Q: What does HSE give for a phosphorus dopant on a tellurium site in La2AsTe in R3m (1/13 substitution)?
A: The D(E) averaged from about 0.4 eV below to about 0.4 eV above EF is 0.450 states/eV per atom.

Task: estimate the GAM result for Rb3K2CuP2 in R-3m (remark: doubtful).
Answer: hole effective mass mh* harmonically averaged over directions 1.549 m₀

Task: estimate the HSE result for the (100) YNi2SiP surface in I4mm (7.7 Å thick film).
Answer: vacuum work function 4.1 eV

Task: estimate the r²SCAN result for Pd5Se2 in C2/c.
Answer: D(E) averaged from about 0.4 eV below to about 0.4 eV above EF 0.599 states/eV per atom

Q: What does r²SCAN give for the (311) surface of L12 TiPt3 in Pm-3m (7.1 Å film)?
A: The vacuum work function is 4.9 eV.
In the lab, TiPt3 (Pm-3m) shows a work function of 5.02 eV (single crystal, (111) face, ultraviolet photoelectron spectroscopy).

Q: What does r²SCAN+SOC give for HfZrCGe in P-6m2?
A: The D(E) averaged from about 0.4 eV below to about 0.4 eV above EF is 0.357 states/eV per atom.

Task: estimate the GGA-PBEsol result for SrAgBiSe3 in P21/m.
Answer: shear sound speed (polycrystalline) 1.794 km/s and Debye temperature from elastic constants 199.9 K

Q: What does r²SCAN+D3(BJ) give for the (010) BaZnO2 surface in Pna21 (11.0 Å thick film)?
A: The electron affinity χ is 1.2 eV.

Q: What does HSE03 give for GeBiSbSe4 in Pm?
A: The calculated E_gap is 0.4 eV.

Q: What does TASK give for HfZrSnS6 in R3?
A: The hole effective mass mh* harmonically averaged over directions is 1.067 m₀.

Q: What does r²SCAN+SOC give for the (001) Y2PdGe surface in P21/m (14.5 Å thick film) (remark: doubtful: it includes the strain energy of another functional's geometry)?
A: The E_surf is 1.3 J m⁻².

Task: estimate the HSE result for a neutral S vacancy (site 2 of 2) in Cd5S3Se2 in Imm2 (30-atom cell).
Answer: average nearest-neighbor outward relaxation at the defect site -0.243 Å and largest host-atom relaxation distance 0.558 Å